First-principles data

calcium hafnium platinum oxide Ca4HfPtO8 in P2/m, no. 10, -4.5% biaxial strain in the (010) plane by r2SCANh => calculated direct gap Eg,dir 2.261 eV, median ħω of optical transitions 9.601 eV
TaCo4Al5 intermetallic in P4/mmm, no. 123 by PBEsol => minimum optical phonon frequency ω_min at the Γ point (imaginary modes negative) 83.64 cm-1
iron nitride Fe3N2 in I4/mmm, no. 139, spins ferromagnetic by rSCAN => D(E) averaged from about 0.4 eV below to about 0.4 eV above EF 0.581 states/eV per atom, spin polarization around the Fermi energy -30.49 %, maximum spin magnetic moment on a single atom 3.014 Bohr magnetons
C13H6Se12 in P-1, no. 2, on the lattice of C13H6S12 by rVV10 => D(E) averaged from about 0.4 eV below to about 0.4 eV above EF 0.077 states/eV per atom
Fe3CuPtNi7 intermetallic in Pmmm, no. 47 by PET-OMat-S (machine-learned potential) => formation enthalpy -0.09 eV/atom
W2B3 in Cmcm, on the lattice of Cr2B3 by PBEsol => elastic-constant Debye temperature TD 746.9 K
Hg4SnS3Te2 in R3m, no. 160 by optB88-vdW => D(E) averaged from about 0.2 eV below to about 0.2 eV above EF 0.307 states/eV per atom
NaC9H7O7 in P-1, no. 2, -1% uniaxial strain along [001] by TASK (remark: doubtful) => orientationally averaged effective hole mass (harmonic average) 3.047 m0
cobalt ruthenium nickel silicide Co3RuNi4Si4 in P-1, no. 2 by LDA => calculated band gap Eg 0.00 eV
silver cadmium aluminum telluride AgCdAlTe3 in Cm, no. 8, -0.8% biaxial strain in the (001) plane by HSE06 => calculated band gap Eg 1.28 eV
MnPd2Pt9 intermetallic in P4/mmm, no. 123 by r2SCAN => average volume per atom 15.1 Å³ per atom
fluorite-type PbO2, at 1.5 GPa by HSE06 => average volume per atom 12.1 Å³ per atom; vs measured: PbO2 (P42/mnm) at ambient pressure: volume = 13.88 Å³/atom (diffraction)
C4H10F4GeS2 in P21/c, no. 14, at 6 GPa by MS0 (remark: doubtful) => orientationally averaged effective hole mass (harmonic average) 6.425 m0
Pd2AuCuSn4 intermetallic in P-3m1, no. 164 by mBEEF => average volume per atom 19.9 Å³ per atom
calcium silver silicide CaAg6Si2 in P4/mmm, no. 123 by HSE06 => formation enthalpy -0.13 eV/atom
cesium silver gold selenide CsAgAu2Se2 in C2/m, no. 12, C2/m order with 67% unlike pairs by HSE06 => average volume per atom 34.9 Å³ per atom
C4N4O4Sn in P21/c by r2SCAN+D3(BJ) => mass density 2.533 g/cm3, average nearest-neighbor distance 1.243 Å, a 11.24 Å, b lattice parameter 7.286 Å, lattice constant c 9.217 Å, conventional unit cell angle β 94.85 °
Sb2Si3S9 in P63/m, no. 176, +1% biaxial strain in the (0001) plane by HSE06+D3(BJ) => calculated direct gap Eg,dir 2.881 eV
cesium osmium fluoride CsOsF6 in R-3m, no. 166, +1% uniaxial strain along [1-100] by OFR2 (remark: doubtful) => orientationally averaged effective hole mass (harmonic average) 9.156 m0
niobium cobalt silicide NbCo3Si2 in P4/mmm, no. 123, on the lattice of NbCo3Ge2 by MS2 => calculated band gap Eg 0.00 eV
silver cadmium gallium oxide AgCd2GaO4 in Ama2, no. 40 by PBEsol => average volume per atom 14.8 Å³ per atom
CS2 in P42/mnm, no. 136, at 3 GPa by HSE06 => calculated band gap Eg 2.87 eV
VRhPtPd in P4mm by r2SCAN => calculated band gap Eg 0.00 eV
strontium cobalt oxide Sr2Co3O5 in Immm, no. 71 by PBEsol => mass density 6.013 g/cm3, average nearest-neighbor distance 2.039 Å, a 3.388 Å, b lattice parameter 3.948 Å, lattice constant c 17.84 Å, average Co-site bond length (first coordination sphere) 1.975 Å